Compound, Symmetry, Case, Theory, Remark, Result, experimental value
NiCo2RuSi8, "Cm, No. 8", -, GGA-PBEsol, -, shortest Ru–X distance (X in the first shell) 2.398 angstrom; longest Ru–neighbour distance in the first coordination sphere 2.432 angstrom, -
AlIn2NAs2, "P3m1, No. 156", at 4.5 GPa, GGA-PBE, -, theoretical bandgap energy 0.0 eV, -
NbRuSr2O6, "P4/mmm, No. 123", -, GGA-PBE, -, cell volume per atom 13 A^3/atom, -
Ca6N2SbAs, "Fm-3m, No. 225", -, HSE06@PBE, -, theoretical bandgap energy 1.6 eV, -
TiNi4SiO8, "F-43m, No. 216", -, PBE+U, -, cell volume per atom 10 A^3/atom, -
Sn3Co3Si, "Cm, No. 8", -, WC, doubtful: it includes the strain energy of another functional's geometry, E_form -0.2 eV/atom, -
CdNa6I8, "Fm-3m, No. 225", -, r2SCAN+D3(BJ), -, K0 16 GPa, -
Si3CGe2, P3m1, -0.5% biaxial strain in the (10-10) plane, PET-OMAD-S (machine-learned potential), -, cell volume per atom 17 A^3/atom, -
VTiGe4, "F222, No. 22", "+3% uniaxial strain along [010], other dimensions held", r²SCAN, -, mean distance to the closest neighbouring atom 2.591 angstrom; shortest V–X distance (X in the first shell) 2.601 angstrom; longest V–neighbour distance in the first coordination sphere 2.933 angstrom, -
ZrHf2GeO8, "P2/m, No. 10", -0.5% biaxial strain in the (001) plane, r²SCAN, -, hole effective mass (harmonic mean over directions) 1.907 m_0; strain energy Es 0.652 meV/atom; mean biaxial stress (tension positive) -1.597 GPa, -
TiHf4CN4, "R3m, No. 160", -, SevenNet-l3i5 (machine-learned potential), -, frequency of the lowest Γ-point optical mode (negative values denote imaginary frequencies) 72.02 cm^-1, -
K5NCl2, "P4/mmm, No. 123", -, GGA-PBE, -, E_form -0.6 eV/atom, -
hexagonal iron monogermanide, -, spins alternating (0001) planes, WC, -, N(E) within ~0.4 eV of EF 0.769 states/eV per atom; max. atomic spin moment ms 1.378 Bohr magnetons, "FeGe (hexagonal, P6/mmm): ordered moment 1.67 μB (for Fe, 4.2 K)"
Al2B4N5Sb, "Cm, No. 8", -, rVV10, -, cell volume per atom 14 A^3/atom, -
CuPt-ordered GaInSb2, -, -2.25% biaxial strain in the (0001) plane, GGA-PBE, -, lattice parameter a 4.444 angstrom; c-axis length 22.57 angstrom; D_calc 5.525 g/cm³; mean distance to the closest neighbouring atom 2.719 angstrom; shortest Sb–X distance (X in the first shell) 2.686 angstrom; longest Sb–neighbour distance in the first coordination sphere 2.861 angstrom, -
Ge7Si, "C2/m, No. 12", "+1% biaxial strain in the (001) plane, other dimensions held", GGA-PBEsol, -, strain energy Es 2.408 meV/atom; mean biaxial stress (tension positive) 1.741 GPa, -
thortveitite-type indium digermanate, "C2/m, No. 12", -, r²SCAN, -, cell volume per atom 13 A^3/atom, volume 12.54 Å³/atom (diffraction)
RuB2 (ruthenium diboride), "Pmmn, No. 59", +1.6% biaxial strain in the (001) plane, r²SCAN, without LO-TO splitting, highest phonon wavenumber at q = 0 (without LO–TO splitting) 774 cm^-1, -
α-zirconium, "P6_3/mmc, No. 194", -, GGA-PBE, without LO-TO splitting, highest phonon wavenumber at q = 0 (without LO–TO splitting) 151 cm^-1, -
Hf2CaPbO6, "P4/mmm, No. 123", -, GGA-PBEsol, -, lattice parameter a 5.773 angstrom; c-axis length 4.081 angstrom; D_calc 8.547 g/cm³; mean distance to the closest neighbouring atom 2.207 angstrom, -
chalcopyrite magnesium silicon nitride, "I-42d, No. 122", at 2.5 GPa, HSE06@PBE, -, theoretical smallest direct gap 4.973 eV, "MgSiN2 (Pna21): smallest direct gap 6.35 eV (film, optical transmittance)"
Ge3HfO8, "Immm, No. 71", -0.75% uniaxial strain along [010], GGA-PBE, -, cell volume per atom 11 A^3/atom, -
AgCo, "P6_3/mmc, No. 194", -, GGA-PBE, -, N(E) within ~0.2 eV of EF 0.883 states/eV per atom; mean Fermi speed 3.826 10⁵ m/s; near-EF spin polarization -66.66 %; max. atomic spin moment ms 1.799 Bohr magnetons, -
RbLaTiO4, I4mm, -, GGA-PBEsol, without LO-TO splitting, highest phonon wavenumber at q = 0 (without LO–TO splitting) 859 cm^-1, -
AlSb (aluminium antimonide), -, -, GW (G₀W₀@PBE), -, theoretical bandgap energy 1.7 eV, band gap 1.6 eV (300 K)
BaTe3 (barium tritelluride), "P-42_1m, No. 113", -, GGA-PBE, -, E_form -0.9 eV/atom, -
rock-salt strontium monotelluride, -, +1.2% uniaxial strain along [001], SevenNet-0 (machine-learned potential), -, strain energy Es 0.866 meV/atom; uniaxial normal stress (compression negative) 0.594 GPa, -
WMn3P2As2, "Pm, No. 6", +1.2% biaxial strain in the (001) plane, PET-OMat-S (machine-learned potential), -, strain energy Es 2.798 meV/atom; mean biaxial stress (tension positive) 2.615 GPa, -
Hg3SSeTe, "P3m1, No. 156", +1.6% biaxial strain in the (0001) plane, GGA-PBE, -, lattice parameter a 4.534 angstrom; c-axis length 10.82 angstrom; D_calc 7.244 g/cm³; mean distance to the closest neighbouring atom 2.697 angstrom; shortest Te–X distance (X in the first shell) 2.838 angstrom; longest Te–neighbour distance in the first coordination sphere 2.866 angstrom, -
B3 beryllium selenide, -, -, GGA-PBE, -, static εr 8, -
B1 thallous chloride, -, -, GGA-PBEsol, doubtful, static εr 18, "TlCl (Pm-3m): static permittivity 32.2 (293 K, at 1 to 100 kHz)"
Zn2BaCTe, "P3m1, No. 156", -, HSEsol, -, theoretical bandgap energy 0.7 eV, -